Experiment gives CsPb0.5Sn0.5I3 (alloy, Pnma) a band gap of 1.34 eV (film, optical absorption). We ran PBE0@PBE on tetragonal Cs₂PbSnI₆ (P4/m, tetragonal) and found that its theoretical band-gap energy is 1.93 eV.
We ran PBE on SnGe (Imm2) (+2% biaxial strain in the (010) plane) and found that its volume per atom is 30.8 Å³ per atom.
When monoclinic In₆P₅As (Pm, monoclinic) (+3% biaxial strain parallel to (001)) is calculated with PBEsol, the longest In bond length in the first coordination shell is 2.657 Å and the ε_⊥ (normal to the (001) plane) is -1.747 %.
We ran PBE on rhombohedral PbSnCl₄ (R3̄m, rhombohedral) (remark: without LO-TO splitting) and found that its highest Γ-point phonon frequency is 170 1/cm.
When Hf2Zr2TiSe10 (R-3m) is calculated with SevenNet-l3i5 (machine-learned potential) (remark: doubtful: it relaxed to a cell whose proportions differ from the given one's by over 8%), the Voigt–Reuss–Hill shear modulus is 30.90 GPa, the polycrystalline Young's modulus (Hill) is 82.29 GPa, the c11 is 228.5 GPa, the c12 is 76.81 GPa, the c13 is 61.45 GPa and the c33 is 60.83 GPa.
When FePtPdNi (R3m) is calculated with PBEsol, the electronic density of states near the Fermi level (within about 0.2 eV) is 1.004 states/eV per atom, the mean carrier speed at the Fermi energy is 3.459 10⁵ m/s, the DOS spin polarization near E_F is -47.27 % and the largest local spin magnetic moment μ_spin is 2.832 Bohr magnetons.
In the lab, BP (F-43m) shows a highest zone-centre phonon of 794 cm⁻¹ (zinc blende, 300 K, Raman scattering). When zinc-blende boron phosphide (F4̄3m, cubic) is calculated with PBEsol (remark: without LO-TO splitting), the highest Γ-point phonon frequency is 811 1/cm.
We ran r2SCAN+rVV10 on hexagonal WPBr (P6̄m2, hexagonal) (P = 1 GPa) and found that its volume per atom is 18.3 Å³ per atom.
We ran PBEsol on W3MoO12 (I4mm) (at 6 GPa) (remark: doubtful) and found that its electron effective mass is 0.22 m_0.
Experiment gives unstrained CdTe (F-43m) a volume of 34.01 Å³/atom (diffraction). We ran PBE on cubic cadmium telluride (-1.2% axial strain in the [110] direction) and found that its volume per atom is 35.7 Å³ per atom.
When orthorhombic PbSrZr₂O₆ (Amm2, orthorhombic) is calculated with SevenNet-0+D3(BJ) (machine-learned potential), the ΔH_f is -2.91 eV atom⁻¹.
We ran optB88-vdW on trigonal hafnium ditelluride (HfTe₂) (P3̄m1, trigonal) and found that its volume per atom is 31.7 Å³ per atom.